Q: What does rVV10 give for ZrTe2 (R-3m) (-1% biaxial strain in the (0001) plane)?
A: The density of states within about 0.2 eV of the Fermi energy is 0.319 states/eV per atom, the mean carrier speed at the Fermi energy is 4.781 10⁵ m/s, the E$_{strained}$ − E$_{unstrained}$ is 1.384 meV atom⁻¹ and the mean in-plane stress (negative in compression) is -0.677 GPa.

Task: estimate the SevenNet-0 (machine-learned potential) result for Al7PSb6 (I-4m2).
Answer: modulus of rigidity (Hill average) 19.85 GPa, polycrystalline Young's modulus (Hill) 53.07 GPa, C$_{11}$ 83.35 GPa, C$_{12}$ 34.44 GPa, C$_{13}$ 43.85 GPa and C$_{33}$ 76.09 GPa

Q: What does HSE06 give for Ag1 Cd1 Sn1 (I4mm)?
A: The V/N is 22.3 Å³/atom.

Q: What does PET-MAD-S 1.6 (machine-learned potential) give for As1 Re1 V1 (P4/nmm)?
A: The V/N is 15.4 Å³/atom.

In the lab, Nb1 Pt1 Si1 (Pnma) shows a volume of 15.00 Å³/atom (diffraction).
Task: estimate the HSE06 result for Nb1 Pt1 Si1 (P6$_{3}$mc).
Answer: V/N 15.3 Å³/atom

Q: What does PET-MAD-S 1.6 (machine-learned potential) give for At4 Hg1 In1 (I$\bar{4}$) (remark: doubtful: it relaxed to a cell whose proportions differ from the given one's by over 8%)?
A: The modulus of rigidity (Hill average) is 2.30 GPa, the polycrystalline Young's modulus (Hill) is 6.40 GPa, the C$_{11}$ is 13.64 GPa, the C$_{12}$ is 5.77 GPa, the C$_{13}$ is 8.92 GPa and the C$_{33}$ is 11.16 GPa.

Q: What does r2SCAN give for perovskite lanthanum scandium oxide (uniaxial [010] strain of +1.2%)?
A: The E$_{strained}$ − E$_{unstrained}$ is 1.207 meV atom⁻¹ and the stress along the uniaxial loading direction (positive for tension) is 2.382 GPa.

Q: What does r2SCAN give for Cl4 Cu1 Y1 (I$\bar{4}$) (remark: doubtful: two programs disagree under PBEsol)?
A: The cell length a is 5.613 Å and the cell parameter along the c axis is 10.77 Å.